First-principles data

According to HSE06+D3, a 2D sheet of orthorhombic ordered In0.5Ga0.5Se in Pmm2 (1L) has a computed direct gap Eg,dir of 2.613 eV. According to HSE06, orthorhombic In1 Sb1 Se3 in Pnma has a computed direct gap Eg,dir of 1.696 eV. In the lab, In1 Sb1 Se3 (Pnma) shows a band gap of 0.92 eV (optical measurement). According to HSE06, the (100) surface of Pb2AuI7 in P-1 (8.6 Å film) has a computed direct gap Eg,dir of 1.822 eV. At the HISS+SOC level, cubic H6 Ir1 Na1 Ra1 in F-43m shows a computed direct gap Eg,dir of 4.784 eV. According to revTPSS, the monoclinic As1 Ru1 Se1(100) surface in P21/c (11.2 Å thick film) has a computed direct gap Eg,dir of 0.473 eV. At the HSE06 level, the tetragonal O6 Sc1 Ta1 Zr1(100) surface in P42nm (7.2 Å thick film) shows a computed direct gap Eg,dir of 5.159 eV. According to HSE06+D3(BJ), a 2D sheet of monoclinic Hf1 Pt4 S4 Se6 in Cm (1L) has a computed direct gap Eg,dir of 1.536 eV. At the HISS+SOC level, the monoclinic Bi2 K1 O4 Rb1(100) surface in C2 (13.1 Å thick film) shows a computed direct gap Eg,dir of 3.411 eV. According to HSE06, orthorhombic Pt1 S2 Sn1 Te2 in Imm2 (remark: doubtful) has a computed direct gap Eg,dir of 0.259 eV. According to HSE06, RbKAu2 in Amm2 (remark: doubtful) has a computed direct gap Eg,dir of 0.349 eV. According to HSE06, the monoclinic O8 Sr3 V2(100) surface in C2 (8.7 Å thick film) has a computed direct gap Eg,dir of 4.708 eV. When bulk O8 Sr3 V2 (R-3m) is measured, the band gap is 3.75 eV (powder, UV-vis diffuse reflectance). According to LDA, a 2D sheet of monoclinic I4 Li1 Y1 in P2/m (1L) has a computed direct gap Eg,dir of 2.050 eV. At the r2SCAN level, RaAs2O6 in P-31m shows a computed direct gap Eg,dir of 4.342 eV. According to evGW0@r2SCAN, the trirutile-type MgBi2O6(001) surface (4.9 Å thick film) has a computed direct gap Eg,dir of 4.224 eV. Experimentally, bulk MgBi2O6 (trirutile, P42/mnm) has a band gap of 1.66 eV (powder, UV-Vis diffuse reflectance). At the mBEEF level, hexagonal Al3 As2 P1 in P63mc shows a computed direct gap Eg,dir of 2.466 eV. At the LDA level, CdAs2 in P41212 shows a computed direct gap Eg,dir of 0.654 eV. According to HSEsol, In2Al2PSb3 in Cm has a computed direct gap Eg,dir of 0.810 eV and a direction-averaged hole mass mh (harmonic mean) of 0.161 m0. At the GW (G0W0@PBEsol) level, monoclinic ordered GeSe0.75Te0.25 in P21/m shows a computed direct gap Eg,dir of 0.945 eV. According to r2SCAN, cubic H6 Li1 Na2 Rh1 in Fm-3m has a computed direct gap Eg,dir of 3.470 eV. According to HISS, the trigonal Ca1 Cu2 P2 Sr1(11-20) surface in P-3m1 (8.0 Å thick film) has a computed direct gap Eg,dir of 1.602 eV. At the rVV10 level, a 2D sheet of monoclinic Ru1 Se2 in C2/m (2 monolayers) shows a computed direct gap Eg,dir of 0.629 eV. At the revTPSS level, the (11-20) surface of Na4HgP2 in R-3m (5.0 Å film) shows a computed direct gap Eg,dir of 1.204 eV. At the HSE12s level, the orthorhombic Au3 K1 Sn3(100) surface in Pmmn (4.7 Å thick film) (remark: doubtful: the gap is so narrow that the bands may be crossed or inverted) shows a computed direct gap Eg,dir of 0.209 eV. According to HSE06, the (110) surface of LaNiBi in F-43m (4.7 Å film) has a computed direct gap Eg,dir of 1.022 eV. According to HLE17, a 2D sheet of monoclinic Bi1 Sb3 Se4 Te2 in Cm (3 monolayers) (remark: doubtful: the result may owe much to the strain of another method's geometry) has a computed direct gap Eg,dir of 0.972 eV. At the r2SCAN level, the rhombohedral In2O3(11-20) surface (8.3 Å thick film) shows a computed direct gap Eg,dir of 1.137 eV. As measured, bulk In2O3 (cubic bixbyite, Ia-3) has a band gap of 2.9 eV. According to HISS, monoclinic Al1 B5 N6 in C2 has a computed direct gap Eg,dir of 5.862 eV. According to HSE06, CoPS in Pmn21 has a computed direct gap Eg,dir of 1.922 eV. At the PBEsol level, the (010) surface of Mg2Nb2O7 in C2/m (13.1 Å film) shows a computed direct gap Eg,dir of 3.577 eV. At the LDA level, the rhombohedral Hg4 Se2 Te3 Zn1(11-20) surface in R3m (8.9 Å thick film) shows a computed direct gap Eg,dir of 0.848 eV. According to HISS, a slab cut parallel to the (100) plane of Mg2 N3 Ta1 (film thickness ca. 10 Å, Miller–Bravais indices {11-20} in the underlying hexagonal lattice) has a computed direct gap Eg,dir of 4.582 eV. According to HISS, the tetragonal Cd1 S1 Se2 Zn2(100) surface in I-4m2 (8.0 Å thick film) has a computed direct gap Eg,dir of 2.967 eV.